According to DFT-r2SCAN, wurtzite ZnO ((0001) film at +1% biaxial strain) (remark: not checked against measurements) has an a-axis lattice parameter of 3.268 Å and a unit-cell parameter c of 5.157 Å. At the DFT (LDA) level, wurtzite Al0.67Sc0.33N with Ti on 4.17% of the cation sites and C on 4.17% of the anion sites (stress-free, one quasi-random Al30Sc16Ti2C2N46 cell) (remark: not checked against measurements) shows an a-axis lattice parameter of 3.270 Å and a unit-cell parameter c of 4.875 Å. According to DFT-PBEsol, perovskite-structured SrTiO₃ ((110) film clamped to the lattice of SrVO3, space group Imm2, pseudocubic axes a ≤ b) (remark: not checked against measurements) has a cell length a of 3.881 Å, a length of lattice vector b of 3.881 Å, a c-axis length of 3.811 Å, a V/Z of 57.36 Å³, a mean metal–anion–metal bridging angle between octahedra of 168.6 deg and a largest cell-angle deviation Δθ_max from 90° of 2.1 deg. At the DFT (LDA) level, wurtzite AlN with Y on 8.33% of the cation sites, with the dopants filling whole columns along c (stress-free, Al44Y4N48 cell) (remark: not checked against measurements) shows an a-axis lattice parameter of 3.145 Å and a unit-cell parameter c of 4.992 Å. At the DFT (LDA) level, TiO₂ (anatase, 8 f.u.) with 2 of the Ti sites occupied by B and 1 of the O sites vacant (lowest arrangement found, stress-free, space group P1, the ideal anatase cell's axes a ≤ b) (remark: not checked against measurements; the anatase cell is probably only metastable) shows a cell length a of 3.682 Å, a length of lattice vector b of 3.786 Å, a c-axis length of 9.403 Å, a V/Z of 32.74 Å³ and a largest cell-angle deviation Δθ_max from 90° of 2.7 deg. At the DFT-r2SCAN level, CaZn2 (space group P63/mmc) shows an a-axis length of 5.542 Å and a c-axis length of 8.789 Å. According to DFT-PBEsol, Zn-Si co-doped wurtzite Al₀.₇₅Sc₀.₂₅N with 4.17% Zn and 4.17% Si on the cation sites (stress-free, one quasi-random Al32Sc12Si2Zn2N48 cell) (remark: not checked against measurements) has an a-axis lattice parameter of 3.223 Å and a unit-cell parameter c of 4.998 Å. In the lab, Al3 Hf4 (P6/mmm) shows a = 5.334, c = 5.429 Å (powder). At the DFT-r2SCAN level, Al3 Hf4 (space group P6/mmm) shows an a-axis length of 5.338 Å and a c-axis length of 5.398 Å.